crystal & space group & case & functional & remark & result & expt. \\
\hline
Mn$_{2}$O$_{3}$ & R$\bar{3}$ & -3% biaxial strain in the (0001) plane & SevenNet-l3i5 (machine-learned potential) & doubtful & total energy per atom referenced to zero strain 14.99 meV/atom; mean in-plane stress σ$_{∥}$ (positive = tensile) -8.150 GPa & - \\
Ag & Im$\bar{3}$m & at 7.5 GPa & rSCAN & - & mean atomic volume 16 Å^3/atom & Ag (Fm-3m) at ambient pressure: volume 17.06 Å³/atom (diffraction) \\
ZrTe$_{3}$ & P4/mmm & - & DFT (PBEsol) & - & mean atomic volume 28 Å^3/atom & ZrTe3 (P21/m): volume 28.95 Å³/atom (293 K, diffraction) \\
CaSnO$_{2}$ & Pmmn & - & rev-vdW-DF2 & - & mean atomic volume 19 Å^3/atom & - \\
Al$_{8}$N$_{4}$AsP$_{3}$ & Cm & +0.75% uniaxial strain along [010] & HSE06 hybrid DFT & - & distance from nitrogen to the furthest atom in its first coordination sphere 2.036 angstrom; average transverse strain -0.121 % & - \\
Li$_{2}$HfF$_{6}$ & P$\bar{3}$1m & at 6 GPa & QSGW & doubtful: the step to a band edge, which was taken from another method's bands, may not hold here & calculated minimum direct band gap 14.04 eV & - \\
O1-NiO$_{2}$ & P$\bar{3}$m1 & +0.8% uniaxial strain along [1-100] & rVV10 & doubtful: it relaxed to a cell whose proportions differ from the given one's by over 8% & harmonic average of the effective mass of holes over crystal directions 3.213 m_0; total energy per atom referenced to zero strain 0.594 meV/atom; longitudinal stress in uniaxial tension (+) or compression (−) 2.417 GPa & - \\
Ca2Au2Cu3 & C2/m & - & DFT (PBEsol) & - & mean atomic volume 18 Å^3/atom & - \\